Computed values

Calculations on ZrCu₂Zn (#225) with HSEsol yield an atomic volume of 14 A^3/atom. Measurements on ZrCu2Zn (Fm-3m) find a volume of 14.75 Å³/atom (diffraction).
With DFT-LDA, we obtain for Ga₂GeS (#166) an atomic volume of 18 A^3/atom.